DFT results

| crystal | symmetry | system | method | remark | computed Eg [eV] | observed |
|---|---|---|---|---|---|---|
| CaZrSiGeO7 | #1 | - | HSE06 hybrid DFT | - | 6.4 | - |
| Nb3Te2Se4 | P1 | - | HSE06+D3(BJ) | - | 0.0 | - |
| (1 0 0) BaAg2GaSn surface | #129 | 7.1 Å thick | HSE06 hybrid DFT | - | 0.0 | - |
| KClF6 | R-3 | (11-20) surface, 11.2 Å film | PBEsol+D3(BJ) | - | 3.2 | - |
| KNa3H4S4 | P1 | - | GW (G₀W₀@HSE06) | - | 5.9 | - |
| Zr2NiZn3 | - | slab cut parallel to the (10-10) plane, ≈9-Å-thick layer with the outermost Zn substituted by Li, indices in the ordered crystal's lattice basis | HSE12 | - | 0.0 | - |
| Fe2Mo | #194 | - | GGA-PBEsol | doubtful | 0.0 | - |
| Al2Si2O7 | P21/c | (010) surface, 9.3 Å film | GGA-PBEsol | - | 4.0 | - |
| Ru3CuAl6 | Amm2 | - | DFT-LDA | - | 0.0 | - |
| Au3Sn4 | - | slab cut parallel to the (100) plane, ≈8-Å-thick layer with the outermost Sn substituted by Ge, indices in the ordered crystal's lattice basis | HSE06 hybrid DFT | - | 0.0 | - |
| Au3Cu7 | C2/m | (100) surface, 13.3 Å film | HSE06 hybrid DFT | - | 0.0 | - |
| Pb2SSe | #31 | - | WC | - | 0.3 | PbS0.5Se0.5 (alloy, Fm-3m): band gap = 0.33 eV (300 K) |
| Zr3Ir2RhGa3 | P-62m | (10-10) surface, 18.6 Å film | HSE06 hybrid DFT | - | 0.0 | - |
| ullmannite-type IrSbSe | #198 | - | GGA-PBEsol | - | 1.1 | - |
| Nb5S2 | I4/mmm | - | HSE06 hybrid DFT | - | 0.0 | - |
| Cu2GeSe3 | Cmc21 | (100) surface, 11.7 Å film | r2SCAN+D3(BJ)-ATM | - | 0.6 | bulk Cu2GeSe3 (tetragonal): band gap = 0.79 eV (77 K, photoconductivity) |